Calculated properties

HSE run on InAlSbBi (R3m), (11-20) surface, 6.9 Å film finished: conduction band minimum below the vacuum level = 4.3 eV
HSE06@PBE run on rock-salt strontium monoxide (Fm-3m), (110) surface, 3.6 Å thick film finished: conduction band minimum below the vacuum level = 1.2 eV [lab value: SrO (Fm-3m): electron affinity 1 eV]
HSE06@PBE run on PbSnO2 (P4mm), 2D form, N = 2 layers (remark: doubtful) finished: conduction band minimum below the vacuum level = 4.0 eV
DFT-LDA run on tungsten sulfide selenide, 2D form (remark: doubtful) finished: conduction band minimum below the vacuum level = 3.7 eV
r²SCAN run on wurtzite indium monoarsenide, (10-10) surface, 7.4 Å thick film finished: conduction band minimum below the vacuum level = 4.0 eV [lab value: InAs (zincblende, F-43m): electron affinity 4.9 eV (298 K)]
DFT-LDA run on SnGeSb4Te8 (C2/m), sheet, 2 layers finished: conduction band minimum below the vacuum level = 4.5 eV
GGA-PBE run on InGaAl2N4 (I-4), (100) surface, 11.4 Å thick film finished: conduction band minimum below the vacuum level = 4.3 eV
AM05 run on In5N4As (Imm2), (100) surface, 5.5 Å thick film finished: conduction band minimum below the vacuum level = 4.3 eV
r2SCAN+rVV10 run on AuH4CoO4 (P-1), sheet, 2 layers finished: conduction band minimum below the vacuum level = 2.7 eV
GGA-PBEsol run on zinc monoxide (F-43m), (110) surface, 8.1 Å thick film finished: conduction band minimum below the vacuum level = 4.8 eV [lab value: ZnO (P63mc): electron affinity 4.2 eV]
GGA-PBE run on Al2CO (P-6m2), (11-20) surface, 6.9 Å film finished: conduction band minimum below the vacuum level = 3.0 eV
GGA-PBE run on Cs2TlFeF6 (Fm-3m), (110) surface, 9.9 Å film finished: conduction band minimum below the vacuum level = 4.5 eV
DFT-LDA run on vacancy-ordered double perovskite Rb2TiCl6 (Fm-3m), (111) surface, 22.8 Å film finished: conduction band minimum below the vacuum level = 4.8 eV
PBE+D3(BJ) run on Bi2Sb2SeTe5 (Pm), 2D form, N = 2 layers (remark: doubtful) finished: conduction band minimum below the vacuum level = 4.3 eV
PBE+D3(BJ) run on Sn2S3Se (Imm2), (110) surface, 10.5 Å thick film finished: conduction band minimum below the vacuum level = 5.1 eV
PBE+D3 run on zinc-blende aluminium arsenide, (110) surface, 14.1 Å thick film finished: conduction band minimum below the vacuum level = 4.4 eV [lab value: AlAs (zincblende, F-43m): electron affinity 3.5 eV (298 K)]
GGA-PBEsol run on ZnBi (Pbca), (001) surface, 8.3 Å thick film finished: conduction band minimum below the vacuum level = 4.0 eV
r²SCAN run on Ge4Si3C (R3m), (11-20) surface, 7.5 Å thick film finished: conduction band minimum below the vacuum level = 4.8 eV
r²SCAN run on alpha-germanium(II) selenide (Pnma), 2D form, N = 2 layers finished: conduction band minimum below the vacuum level = 3.5 eV [lab value: GeSe (Pnma): electron affinity 4.27 eV (ionisation energy less the band gap)]
GGA-PBE run on Ga2AlAs3 (Imm2), (010) surface, 6.1 Å thick film finished: conduction band minimum below the vacuum level = 4.8 eV
r2SCAN+D4 run on B2 muriate of potash (Pm-3m), (110) surface, 15.9 Å thick film finished: conduction band minimum below the vacuum level = 0.7 eV [lab value: KCl (Fm-3m): electron affinity 0.6 eV (published photoelectric threshold minus luminescence-excitation gap)]
r²SCAN run on InSbSe3, 2D form (remark: doubtful) finished: conduction band minimum below the vacuum level = 5.1 eV
HSE06@PBE run on Cd2SSe (P3m1), (11-20) surface, 6.3 Å thick film finished: conduction band minimum below the vacuum level = 3.9 eV
HSE run on zinc-blende cadmium(II) selenide (F-43m), (110) surface, 10.9 Å thick film finished: conduction band minimum below the vacuum level = 4.2 eV [lab value: CdSe (hexagonal, P63mc): electron affinity 4.95 eV]